Calculated properties

Ga4TeS3 [P3m1] / PET-MAD-S 1.6+D3(BJ) (machine-learned potential) / shear modulus (VRH average): 21.07 GPa / Young's modulus (Voigt–Reuss–Hill average): 52.68 GPa / elastic stiffness c11: 100.1 GPa / elastic stiffness c12: 26.80 GPa / elastic stiffness c13: 12.22 GPa / elastic stiffness c33: 44.00 GPa
Ga3P2Sb [I-4m2], at 3 GPa / N12 / cell volume per atom: 21.6 Å^3/atom
Ni₃CoS₄ [P4̄3m, cubic] / WC / mean density of states in a window of roughly ±0.2 eV centred on E_F: 0.846 states/eV per atom / spin polarization P close to the Fermi level: 13.25 % / maximum local spin moment: 0.829 Bohr magnetons
ZnSr₄ [I4/mmm, tetragonal] / DFT (PBEsol) / elastic stiffness c33: 27.72 GPa / elastic stiffness c44: 12.73 GPa / polycrystalline Poisson's ratio ν (Hill average): 0.224 / longitudinal sound velocity v_l (polycrystalline): 3.100 km/s / v_t (polycrystal): 1.849 km/s / Debye temperature from elastic wave velocities: 175.6 K
CdCaGe [P4/nmm, tetragonal], at the lattice parameters of CaMgGe / DFT (r2SCAN) / average nearest-neighbour interatomic distance: 2.915 Å / mean Cd-site bond distance (CN = 12): 3.084 Å
ZnSiSbAs [I212121] / GLLB-SC / theoretical energy band gap: 0.77 eV
ZrCaB₄ [P6/mmm, hexagonal] / hybrid DFT (HSE06) / bulk elastic modulus: 175 GPa
InZn₃ScO₆ [R3m, rhombohedral], at a pressure of 8 GPa / DFT (PBEsol) (remark: without LO-TO splitting) / maximum zone-center phonon frequency (no LO-TO splitting): 715 cm-1
1T-GeS₂ [P3̄m1, trigonal] / MS0 / theoretical minimum direct energy gap: 1.645 eV
AlB2-type ZrB₂, [112̄0], [11̄00] shear strain component = +6.75% / rev-vdW-DF2 / lowest optical phonon frequency at Γ (imaginary shown as negative): 423.3 cm-1
Lu3ScB8 [P6/mmm] / r2SCAN+SOC / cell volume per atom: 10.8 Å^3/atom
Rb₂Mg₂AsBi [P4mm, tetragonal] / DFT (PBEsol) / m_e*: 0.08 m₀
Bi₄O₇ [P1̄, triclinic] / HSE12+SOC / theoretical energy band gap: 2.46 eV; vs expt.: band gap = 1.82 eV (powder, UV-vis diffuse reflectance)
PbBrI [P2₁/m, monoclinic], biaxial ε_∥ = +1%, (100) plane / hybrid DFT (HSE06) / theoretical energy band gap: 3.16 eV
As₂GaN₃ [P3m1, trigonal] / HISS (remark: doubtful: it relaxed to a cell whose proportions differ from the given one's by over 8%) / theoretical minimum direct energy gap: 1.845 eV
AlAu₅ [P6̄2m, hexagonal] / r2SCAN+SOC / theoretical energy band gap: 0.00 eV
SrCa4Mg [P4/mmm] / DFT (PBEsol) / ρ_0λ within the basal plane: 15.87 10⁻¹⁶ Ω m² / ρ × λ parallel to the c axis: 20.94 10⁻¹⁶ Ω m² / polycrystalline Poisson's ratio ν (Hill average): 0.320 / longitudinal sound velocity v_l (polycrystalline): 3.844 km/s / v_t (polycrystal): 1.978 km/s / Debye temperature from elastic wave velocities: 194.4 K
AlGa₄N₂P₃ [R3m, rhombohedral] / hybrid DFT (HSE06) / theoretical energy band gap: 0.00 eV
Y₂MgGeO₆ [R3̄, rhombohedral] / HLE16 / theoretical energy band gap: 5.58 eV
Ti₆SiSn₂ [P6̄2m, hexagonal] / DFT (PBEsol) (remark: without LO-TO splitting) / maximum zone-center phonon frequency (no LO-TO splitting): 468 cm-1
zincblende BP [F4̄3m, cubic], uniaxially strained by -0.8% along [001] / TASK / theoretical minimum direct energy gap: 3.499 eV; vs expt.: BP (F-43m): smallest direct gap = 4.25 eV (film, photo- and electroreflectance)
Li₃Cl₂At [Imm2, orthorhombic], ε_biax = +2.4% in the (001) plane, all other strains zero / DFT (PBEsol) (remark: without LO-TO splitting) / maximum zone-center phonon frequency (no LO-TO splitting): 354 cm-1
AuNi₅ [P4/mmm, tetragonal] / BEEF-vdW / mean density of states in a window of roughly ±0.2 eV centred on E_F: 1.593 states/eV per atom / spin polarization P close to the Fermi level: -78.94 % / shear modulus (VRH average): 58.19 GPa / Young's modulus (Voigt–Reuss–Hill average): 155.9 GPa / elastic stiffness c11: 243.1 GPa / elastic stiffness c12: 110.0 GPa
Ta₃As [Pm3̄n, cubic] / hybrid DFT (HSE06) (remark: doubtful) / lowest optical phonon frequency at Γ (imaginary shown as negative): 69.80 cm-1
AgBaSi₂P₃ [P2₁/m, monoclinic] / DFT (r2SCAN) / hole effective mass (harmonic mean over directions): 0.486 m₀
BiPtS [P2₁3, cubic] / PET-OMAD-S (machine-learned potential) / shear modulus (VRH average): 38.91 GPa / Young's modulus (Voigt–Reuss–Hill average): 104.4 GPa / elastic stiffness c11: 171.0 GPa / elastic stiffness c12: 78.89 GPa / elastic stiffness c44: 34.76 GPa / polycrystalline Poisson's ratio ν (Hill average): 0.341
Cu3Au-type Cu₃Pd / mBEEF / mean density of states in a window of roughly ±0.2 eV centred on E_F: 0.373 states/eV per atom / mean Fermi speed: 7.123 10⁵ m/s
Ta₂Nb [Fd3̄m, cubic] / DFT (r2SCAN) / electrical resistivity at 300 K: 80.7 micro-ohm cm
Cu₂V₃ [I4/mmm, tetragonal], at a pressure of 9 GPa / AM05 / cell volume per atom: 11.8 Å^3/atom
Pt₂Mo₅Ta [P4̄m2, tetragonal] / DFT (PBEsol) / heat of formation: -0.19 eV per atom
K2CaZrS4 [P2/m] / PET-MAD-S 1.6 (machine-learned potential) / bulk elastic modulus: 47 GPa
Al₄SiGe₃P₄ [Cm, monoclinic], biaxial ε_∥ = -2%, (001) plane / DFT (r2SCAN) (remark: doubtful) / mean high-frequency relative permittivity: 9.543 / long-wavelength refractive index n_∞ averaged over polarisation directions: 3.089